Computed values

Formula; Space group; System; Theory; Remark; Result; experiment
orthorhombic Ag1 Cu3 O2; Cmce; +1% equibiaxial strain in (001); LDA; -; "hole effective mass mh* harmonically averaged over directions 0.295 m₀; E_strain 0.380 meV/atom"; -
cubic Ag1 Co1 Tb4; F-43m; -; PBE; -; heat of formation -0.22 eV/atom; -
cubic BiAlO3; -; -; PBE; doubtful: it includes the strain energy of another functional's geometry; energy per atom referenced to the R3c structure 68.24 meV/atom; -
monoclinic Mo3 Te8 Zr1; Pm; pressurized to 1 GPa; vdW-DF-cx; -; DOS within ~0.4 eV of EF 0.510 states/eV per atom; -
TaSb2VO10; Amm2; +2.25% biaxial strain in the (010) plane; PET-MAD-S 1.6 (machine-learned potential); -; "E_strain 11.79 meV/atom; average in-plane stress (tensile positive) 5.112 GPa"; -
V4Co7Ge6; Im-3m; -; LDA; -; heat of formation -0.30 eV/atom; -
hexagonal ordered Ta0.4Nb0.6N; P-6m2; -; PBEsol; -; heat of formation -1.37 eV/atom; -
monoclinic Al1 Ga1 In2 P4; Cm; -; GW (G0W0 from PBE); -; calculated electronic band gap 2.02 eV; Al0.25Ga0.25In0.5P (alloy, F-43m): band gap 2.25 eV (disordered alloy, at direct-indirect crossover composition)
tetragonal F2 Lu1 N2 Sb1; P-4m2; -; PET-MAD-S 1.6 (machine-learned potential); without LO-TO splitting; highest Γ-point phonon frequency 605 1/cm; -
orthorhombic ordered Zr0.25Ti1.75N; Amm2; -; PET-MAD-S 1.6 (machine-learned potential); -; "G_VRH 102.1 GPa; Hill Young's modulus EH 260.7 GPa"; -
AgAlTe2; R-3m; -; PBE; -; average volume per atom 25.1 Å^3/atom; AgAlTe2 (I-42d): volume 29.31 Å³/atom (diffraction)
orthorhombic Ge1 O4 Ti1; Cmmm; -; r²SCAN; -; average volume per atom 9.9 Å^3/atom; -
NbAs; P-6m2; -; PBE; -; "density 7.844 g/cm3; average nearest-neighbor distance 2.639 angstrom; unit cell dimension a 3.428 angstrom; lattice parameter c 3.490 angstrom; average distance from the As site to its 6 nearest neighbors 2.639 angstrom"; NbAs (tetragonal, I41md): density 7.93 g/cm³
cubic N4 Nb1 Sc3; Pm-3m; -; PET-OMAD-S (machine-learned potential); without LO-TO splitting; highest Γ-point phonon frequency 554 1/cm; -
tetragonal ordered Ta0.5Nb0.5Ru; P4/mmm; +1.5% equibiaxial strain in (001); PBE; -; calculated electronic band gap 0.00 eV; -
orthorhombic N2 Ti1 V1; Pmm2; +2% equibiaxial strain in (010); LDA (VWN); -; calculated electronic band gap 0.00 eV; -